At the GGA-PBE level, Ti5C2N3 in I4/mmm (+0.5% biaxial strain in the (110) plane) shows a mean density of states in a window of roughly ±0.2 eV centred on EF of 0.340 states/eV per atom, an energy difference ΔE with respect to the unstrained lattice of 0.984 meV atom⁻¹ and a mean in-plane normal stress in the tension-positive convention of 3.009 GPa. According to DFT-LDA, gray antimony (Sb) (uniaxial [11-20] strain of +1%) (remark: doubtful) has a mean density of states in a window of roughly ±0.2 eV centred on EF of 0.061 states/eV per atom. At the LAK level, SrZn2 in Fd-3m shows a mean density of states in a window of roughly ±0.2 eV centred on EF of 0.620 states/eV per atom. According to r²SCAN, Ba2TiVS6 in P-3m1 (-1% (0001) biaxial strain) (remark: doubtful) has a mean density of states in a window of roughly ±0.2 eV centred on EF of 0.241 states/eV per atom and a spin polarization around the Fermi energy of 46.14 %. According to PW91, Rb2PdAgF6 in I4/mmm has a mean density of states in a window of roughly ±0.2 eV centred on EF of 0.367 states/eV per atom. At the GGA-PBE level, Ni3IrGe2Si2 in I4mm (uniaxial [110] strain of -3%) shows a mean density of states in a window of roughly ±0.2 eV centred on EF of 0.223 states/eV per atom, an energy difference ΔE with respect to the unstrained lattice of 0.914 meV atom⁻¹ and a uniaxial stress σ (positive in tension) of -1.102 GPa. At the revPBE level, SnPbGe2 in R3m (uniaxial [0001] strain of -0.5%) shows a mean density of states in a window of roughly ±0.2 eV centred on EF of 0.106 states/eV per atom. At the r²SCAN level, WTi3Si4 in Pmm2 (remark: doubtful: the average over energy may be far from the value at the Fermi level itself, and can even change the other way) shows a mean density of states in a window of roughly ±0.2 eV centred on EF of 0.443 states/eV per atom. According to GGA-PBE, Pt6GeSi2 in P31m (at 4 GPa) has a mean density of states in a window of roughly ±0.2 eV centred on EF of 0.180 states/eV per atom. According to DFT-LDA, Pb in Fm-3m has a mean density of states in a window of roughly ±0.2 eV centred on EF of 0.474 states/eV per atom, an average Fermi velocity of 14.82 10⁵ m/s, a directionally averaged bare plasma frequency of 9.705 eV and a directionally averaged resistivity–mean free path product of 7.906 10⁻¹⁶ Ω m². Experimentally, it has a plasma energy of 7.36 eV (from a Drude fit to permittivity). According to SCAN, Sr2ZrNbO6 in P4/mmm has a mean density of states in a window of roughly ±0.2 eV centred on EF of 0.217 states/eV per atom. According to r²SCAN, Zr2CO in P63/mmc has a mean density of states in a window of roughly ±0.2 eV centred on EF of 0.248 states/eV per atom. At the GGA-PBE level, Mn2AuAl in Pmmm shows a mean density of states in a window of roughly ±0.2 eV centred on EF of 0.739 states/eV per atom, an average Fermi velocity of 3.223 10⁵ m/s, a spin polarization around the Fermi energy of -50.93 % and a largest on-site spin moment of 3.292 μ_B. At the GGA-PBE level, PtGa2 in I4/mcm shows a mean density of states in a window of roughly ±0.2 eV centred on EF of 0.392 states/eV per atom. According to DFT-LDA, MoAg in Cmmm (uniaxial [100] strain of -2.4%) has a mean density of states in a window of roughly ±0.2 eV centred on EF of 0.652 states/eV per atom and an average Fermi velocity of 5.852 10⁵ m/s. According to GGA-PBE, WSiC2 in P63mc (-1.2% (10-10) biaxial strain) has a mean density of states in a window of roughly ±0.2 eV centred on EF of 0.455 states/eV per atom, an energy difference ΔE with respect to the unstrained lattice of 5.255 meV atom⁻¹ and a mean in-plane normal stress in the tension-positive convention of -5.506 GPa. At the rSCAN level, D022 Mn3Ga shows a mean density of states in a window of roughly ±0.2 eV centred on EF of 0.552 states/eV per atom, an average Fermi velocity of 3.515 10⁵ m/s, a spin polarization around the Fermi energy of -59.54 % and a largest on-site spin moment of 3.363 μ_B. In the lab, Mn3Ga (I4/mmm) shows an ordered moment of 2 μB (powder, for Mn, neutron diffraction). According to GGA-PBE, PtNi3GeSi3 in Pm (+3% uniaxial strain along [100]) has a mean density of states in a window of roughly ±0.2 eV centred on EF of 0.312 states/eV per atom. According to revPBE, simple cubic As has a mean density of states in a window of roughly ±0.2 eV centred on EF of 0.447 states/eV per atom and an average Fermi velocity of 15.61 10⁵ m/s. According to GGA-PBE, a 2D sheet of Hf2TaS2Se4 has a mean density of states in a window of roughly ±0.2 eV centred on EF of 0.305 states/eV per atom. According to rSCAN, full-Heusler LiIrGa2 (+1.5% (001) biaxial strain) has a mean density of states in a window of roughly ±0.2 eV centred on EF of 0.358 states/eV per atom and an average Fermi velocity of 8.630 10⁵ m/s. According to GGA-PBE, TaTiN2 in Imm2 ((010) biaxial strain, ε∥ = +3%, ε⊥ = 0) has a mean density of states in a window of roughly ±0.2 eV centred on EF of 0.739 states/eV per atom, an average Fermi velocity of 2.258 10⁵ m/s, an energy difference ΔE with respect to the unstrained lattice of 38.02 meV atom⁻¹ and a mean in-plane normal stress in the tension-positive convention of 18.94 GPa. At the r²SCAN level, BaCaPd4Sb4 in I4/mmm (on the lattice of BaCaPd4As4) shows a mean density of states in a window of roughly ±0.2 eV centred on EF of 0.280 states/eV per atom. According to vdW-DF-cx, ZrWSi2 in Pmmm (remark: doubtful: the k-mesh, or the interpolation on it, may be too coarse) has a mean density of states in a window of roughly ±0.2 eV centred on EF of 0.551 states/eV per atom. At the revTPSS level, Hf2CoNiSi2 in R3m (uniaxial [0001] strain of +1%) shows a mean density of states in a window of roughly ±0.2 eV centred on EF of 1.040 states/eV per atom, a spin polarization around the Fermi energy of -36.29 % and a largest on-site spin moment of 0.471 μ_B. According to GGA-PBEsol, Au3Ag2Cu2Al2 in P3m1 has a mean density of states in a window of roughly ±0.2 eV centred on EF of 0.278 states/eV per atom. At the r²SCAN level, fluorite-type Al2Cu (-1% (001) biaxial strain) shows a mean density of states in a window of roughly ±0.2 eV centred on EF of 0.268 states/eV per atom, an average Fermi velocity of 11.76 10⁵ m/s, an energy difference ΔE with respect to the unstrained lattice of 1.683 meV atom⁻¹ and a mean in-plane normal stress in the tension-positive convention of -1.860 GPa. At the GGA-PBEsol level, RbNbF3 in Pm-3m (at 12 GPa) shows a mean density of states in a window of roughly ±0.2 eV centred on EF of 0.968 states/eV per atom. According to RPBE, IrAl2 in P4/mmm (uniaxially strained by +1.5% along [110], zero transverse strain) has a mean density of states in a window of roughly ±0.2 eV centred on EF of 0.318 states/eV per atom, an average Fermi velocity of 8.498 10⁵ m/s, an energy difference ΔE with respect to the unstrained lattice of 2.314 meV atom⁻¹ and a uniaxial stress σ (positive in tension) of 2.697 GPa. At the GGA-PBE level, ScTaGe4 in F222 (uniaxially strained by +1.6% along [100], zero transverse strain) shows a mean density of states in a window of roughly ±0.2 eV centred on EF of 0.358 states/eV per atom, an energy difference ΔE with respect to the unstrained lattice of 2.875 meV atom⁻¹ and a uniaxial stress σ (positive in tension) of 3.364 GPa. At the GGA-PBEsol level, W2GeSi3 in Cm (uniaxial [001] strain of -1%) shows a mean density of states in a window of roughly ±0.2 eV centred on EF of 0.119 states/eV per atom, an energy difference ΔE with respect to the unstrained lattice of 1.672 meV atom⁻¹ and a uniaxial stress σ (positive in tension) of -3.824 GPa. According to r²SCAN, BeAl in P-6m2 (at 2 GPa) has a mean density of states in a window of roughly ±0.2 eV centred on EF of 0.368 states/eV per atom and an average Fermi velocity of 12.37 10⁵ m/s.